formula, symmetry, system, theory, volume [Å³/atom], measured
GeSiC2, R3m, +2.4% biaxial strain in the (0001) plane, GGA-PBEsol, 12, -
RhCuAl2, P4/mmm, -, GGA-PBEsol, 13, -
La3CdHg2, "P-3m1, no. 164", -, GGA-PBEsol, 28, -
Na2F, "P-3m1, no. 164", -, GGA-PBEsol, 20, -
rock-salt CaTe, Fm-3m, -, GGA-PBEsol, 31, volume 31.93 Å³/atom (diffraction)
delta-TiH2, Fm-3m, -4.5% biaxial strain in the (001) plane, MACE-MPA-0 (machine-learned potential), 7, unstrained TiH2 (Fm-3m): volume 7.25 Å³/atom (diffraction)
GaSb, -, -2.4% biaxial strain in the (001) plane, PET-OMAD-S (machine-learned potential), 28, -
ZrOS, P213, -, PET-OMAD-S (machine-learned potential), 15, volume 15.40 Å³/atom (diffraction)